Simulation summary

We ran DFT (r2SCAN) on LiNO3 (space group R-3c) and found that its formation energy is -1.03 eV per atom. Measurements on LiNO3 (R-3c) find a formation enthalpy of -483.1 kJ/mol, or -1.001 eV/atom (298 K).
When Li2PdC3 (space group P-3m1, trigonal) is calculated with DFT (r2SCAN), the net magnetic moment is 0.00 μB per atom.
We ran optB86b-vdW on SnBr2 (space group Pnma, orthorhombic) and found that its density is 5.01 g/cm³ and its energy above competing phases is -277 meV/atom. In experiments on it, the density is 4.92 g/cm³.
We ran r²SCAN+rVV10 on Tl2PdCl4 (space group P4/mmm, tetragonal) and found that its volume is 29.6 Å³ per atom. Measurements on it find a volume of 31.39 Å³/atom (diffraction).